Experimentally, ZnGa2Se4 (I-42m) has a band gap of 2.44 eV (defective stannite, single crystal, 0 K, temperature-dependent optical absorption). Calculations on defect stannite ZnGa₂Se₄ [No. 121] with DD-RSH-CAM with spin-orbit coupling yield a calculated band gap of 2.37 eV.
Experiment gives Co2MnSi (Fm-3m) a Curie temperature of 985 K. Calculations on full-Heusler Co₂MnSi (transition: Curie) with r²SCAN linear response, Monte Carlo yield a Curie temperature from linear-response exchange parameters of 1221 K.